Simulation summary

With LDA, we obtain for CuO [P42/mmc] (+1.5% biaxial strain in the (001) plane) a lowest optical phonon at the zone centre (negative if imaginary) of 183.8 cm⁻¹.

With PET-OMat-S (machine-learned potential), we obtain for HfIrSi [P-62m] a lowest optical phonon at the zone centre (negative if imaginary) of 59.75 cm⁻¹.

With SevenNet-0 (machine-learned potential), we obtain for LuCoMnSi2 [I-4m2] a lowest optical phonon at the zone centre (negative if imaginary) of 127.4 cm⁻¹.

Calculations on Ga2Sb2PAs3 [Cm, no. 8] with PET-OMat-S (machine-learned potential) yield a lowest optical phonon at the zone centre (negative if imaginary) of 40.18 cm⁻¹.

Calculations on PtS [P42/mmc] with PET-OMAD-S (machine-learned potential) yield a lowest optical phonon at the zone centre (negative if imaginary) of 105.6 cm⁻¹.

Calculations on LuCuNCl [P3m1, no. 156] with PBE yield a lowest optical phonon at the zone centre (negative if imaginary) of -76.19 cm⁻¹.

With PBEsol, we obtain for LiNbO2 [P63/mmc] (+2% biaxial strain in the (0001) plane) a lowest optical phonon at the zone centre (negative if imaginary) of 66.56 cm⁻¹.

Calculations on Cs2SnBr4Cl2 [I4/mmm, no. 139] with MACE-MPA-0 (machine-learned potential) yield a lowest optical phonon at the zone centre (negative if imaginary) of 27.16 cm⁻¹.

With PET-OMat-S (machine-learned potential), we obtain for SnGe3 [Cmcm, no. 63] a lowest optical phonon at the zone centre (negative if imaginary) of 39.05 cm⁻¹.

Calculations on MgZn2Te3 [P3m1, no. 156] with PBEsol yield a lowest optical phonon at the zone centre (negative if imaginary) of 23.43 cm⁻¹.

Calculations on C40 CrSi2 (at p = 1.5 GPa) with optB88-vdW yield a lowest optical phonon at the zone centre (negative if imaginary) of 209.5 cm⁻¹.

Calculations on PbCdSTe [R3m] with PBE yield a lowest optical phonon at the zone centre (negative if imaginary) of 46.41 cm⁻¹.

With PBE, we obtain for PbZnSeTe [P3m1] (on the lattice of PbCdSeTe) a lowest optical phonon at the zone centre (negative if imaginary) of 32.32 cm⁻¹.

Calculations on Rb2Te [P6_3/mmc, no. 194] (at p = 1.5 GPa) with PET-MAD-S 1.6 (machine-learned potential) yield a lowest optical phonon at the zone centre (negative if imaginary) of 45.91 cm⁻¹.

With PET-MAD-S 1.6 (machine-learned potential), we obtain for SbGa3AlP5 [R3m, no. 160] a lowest optical phonon at the zone centre (negative if imaginary) of 22.92 cm⁻¹.

With PET-OMat-S+D3(BJ) (machine-learned potential), we obtain for Zn2SeTe [P3m1, no. 156] ((0001) biaxial strain, ε = +1%) a lowest optical phonon at the zone centre (negative if imaginary) of 39.00 cm⁻¹.

Calculations on scheelite-type NaO4I [I4_1/a, no. 88] with PBE yield a lowest optical phonon at the zone centre (negative if imaginary) of 83.42 cm⁻¹, a mean electronic relative permittivity of 3.115 and a long-wavelength refractive index (mean over directions) of 1.765. In experiments on it, the refractive index is 1.705 (powder, at 589 nm, in the basal plane, grain immersion in white light).

Calculations on Mo3WS8 [Imm2, no. 44] with PET-OMat-S+D3(BJ) (machine-learned potential) yield a lowest optical phonon at the zone centre (negative if imaginary) of 26.28 cm⁻¹.

Calculations on Zn2SnGeO6 [R3, no. 146] with MACE-MPA-0 (machine-learned potential) yield a lowest optical phonon at the zone centre (negative if imaginary) of 108.0 cm⁻¹.

With PET-MAD-S 1.6+D3(BJ) (machine-learned potential), we obtain for Zn2PBr [R3m] (+2% biaxial strain in the (0001) plane) a lowest optical phonon at the zone centre (negative if imaginary) of 57.39 cm⁻¹.

With r2SCAN, we obtain for orthorhombic BaF2 [Pnma] a lowest optical phonon at the zone centre (negative if imaginary) of 42.57 cm⁻¹, a mean electronic relative permittivity of 2.456 and a long-wavelength refractive index (mean over directions) of 1.567. In experiments on it, the refractive index is 1.518 (at 589 nm, 9-coordinate polymorph). In experiments on BaF2 (Fm-3m), the electronic permittivity is 2.16.

Calculations on Hg4Se3Te [P3m1] with PBEsol yield a lowest optical phonon at the zone centre (negative if imaginary) of 16.88 cm⁻¹.

Calculations on AuAlTeSe [Pmm2, no. 25] with optB88-vdW yield a lowest optical phonon at the zone centre (negative if imaginary) of -102.0 cm⁻¹.

With LDA, we obtain for D022 TiAl3 [I4/mmm, no. 139] ([110] axis strained uniaxially by -1.6%) a lowest optical phonon at the zone centre (negative if imaginary) of 205.0 cm⁻¹.

With PBE, we obtain for Mg2CdPAs [P3m1, no. 156] a lowest optical phonon at the zone centre (negative if imaginary) of 105.6 cm⁻¹.

With PET-MAD-S 1.6+D3(BJ) (machine-learned potential), we obtain for Hf4S7Se [P3m1, no. 156] a lowest optical phonon at the zone centre (negative if imaginary) of 14.41 cm⁻¹.

With PET-OMAD-S (machine-learned potential), we obtain for NbV4Mo [F-43m] a lowest optical phonon at the zone centre (negative if imaginary) of 164.1 cm⁻¹.

Calculations on HfCo5NiGe6 [Cmm2, no. 35] with SevenNet-l3i5 (machine-learned potential) yield a lowest optical phonon at the zone centre (negative if imaginary) of -58.82 cm⁻¹.

Calculations on Na3BS3 [C2/c, no. 15] with PBEsol yield a lowest optical phonon at the zone centre (negative if imaginary) of 33.91 cm⁻¹, a mean electronic relative permittivity of 3.810 and a long-wavelength refractive index (mean over directions) of 1.952.

Calculations on Co5Zn8 [I-43m, no. 217] with PET-OMat-S (machine-learned potential) yield a lowest optical phonon at the zone centre (negative if imaginary) of 30.01 cm⁻¹.

Calculations on cubic GaP ((001) biaxial strain, ε = +0.8%) with MACE-MPA-0 (machine-learned potential) yield a lowest optical phonon at the zone centre (negative if imaginary) of 325.7 cm⁻¹.

With PET-OMat-S (machine-learned potential), we obtain for CuCo2 [C2/m, no. 12] a lowest optical phonon at the zone centre (negative if imaginary) of 119.5 cm⁻¹.